Calculated properties

Formula & Symmetry & System & Theory & Volume [Å³/atom] & experiment \\
\hline
MoAg & Cmmm & -1.2% uniaxial strain along [100] & MACE-MPA-0 (machine-learned potential) & 16.6 & - \\
SiGe7 & Pmm2 & - & AM05 & 22.8 & - \\
W4BSe & I-4m2 & - & DFT-PBE & 15.3 & - \\
SrTaNb2O6 & Amm2 & - & DFT-PBE & 13.1 & - \\
PtNi5Al2 & R-3m & pressure: 2 GPa & DFT-PBEsol & 11.6 & - \\
Sn2CO6 & C222 & - & DFT-PBE & 16.9 & - \\
MoVN2 & P4/mmm & - & PET-OMAD-S (machine-learned potential) & 9.2 & - \\
rocksalt aluminum nitride & - & pressure: 1.5 GPa & PW91 & 8.4 & AlN (P63mc) at ambient pressure: volume = 10.43 Å³/atom (diffraction) \\